W2C (P-31m), +1.2% biaxial strain in the (10-10) plane by GGA-PBEsol => volume per atom 12.5 Å³ per atom
Li₃CuO₃ (P4₂/mnm, no. 136), (001) in-plane biaxial strain of -3% by PET-OMat-S+D3(BJ) (machine-learned potential) => volume per atom 9.1 Å³ per atom
CdCl₂ (Pnnm, no. 58), using the CaCl₂ cell parameters by LDA => computed energy gap 2.24 eV; vs experiment: unstrained CdCl2 (R-3m): band gap 6.4 eV (single crystal, near-normal-incidence reflectance)
ordered Zr₀.₅Ti₀.₅N (P4/mmm, no. 123) by RPBE => enthalpy of formation -1.74 eV atom⁻¹
RbSe₄I (F-43m, no. 216) by GGA-PBE => volume per atom 48.5 Å³ per atom
TiGe (P6₃/mmc, no. 194), starting from the NiAs-type structure by LDA => enthalpy of formation -0.48 eV atom⁻¹
WMo₂ReSe₈ (Pmm2, no. 25) by GFN1-xTB (tight binding) (remark: doubtful: it relaxed to a cell whose proportions differ from the given one's by over 8%) => near-Fermi-level density of states (DOS, window half-width ≈ 0.4 eV) 0.243 states/eV per atom, VRH shear modulus G 23.40 GPa, Hill-averaged Young's modulus 59.76 GPa, νH 0.277
HfNbC₂ (P4/mmm, no. 123) by revTPSS => enthalpy of formation -0.93 eV atom⁻¹
CoPtNi₄Cu₂ (P3m1, no. 156), at 7.5 GPa by GGA-PBEsol => length of lattice vector a 2.523 Å, lattice constant c 32.24 Å, mass density 11.51 g/cm3, mean distance to the closest neighbouring atom 2.430 Å, minimum first-shell coordination distance d_min of Ni 2.382 Å, maximum first-shell Ni–neighbour separation r_max 2.627 Å
Ga3AlN4 (Pm), at 10 GPa by GFN1-xTB (tight binding) => volume per atom 11.8 Å³ per atom
GeSe₂ (P-3m1, no. 164) by rev-vdW-DF2 => near-Fermi-level density of states (DOS, window half-width ≈ 0.2 eV) 0.316 states/eV per atom, average vF 3.296 10⁵ m/s
Al4PSb3 (Pmm2), +1% biaxial strain in the (001) plane by PBE+D3 => computed smallest direct gap 0.667 eV
WAlN₂ (P3m1, no. 156) by r2SCAN+D3(BJ)-ATM => volume per atom 9.5 Å³ per atom
TaW₆ (Fmmm, no. 69), (010) in-plane biaxial strain of +1% by GGA-PBEsol => near-Fermi-level density of states (DOS, window half-width ≈ 0.2 eV) 0.393 states/eV per atom
PtNiGe (P6₃/mmc, no. 194) by PET-OMat-S (machine-learned potential) (remark: without LO-TO splitting) => highest-frequency Γ mode without LO–TO splitting 240 cm⁻¹
Cd₇S₂Se₅ (Immm, no. 71), ordered, space group Immm, 43% unlike pairs by RPBE => total energy minus that of the Immm configuration in which 48% of pairs are unlike 0.905 meV per atom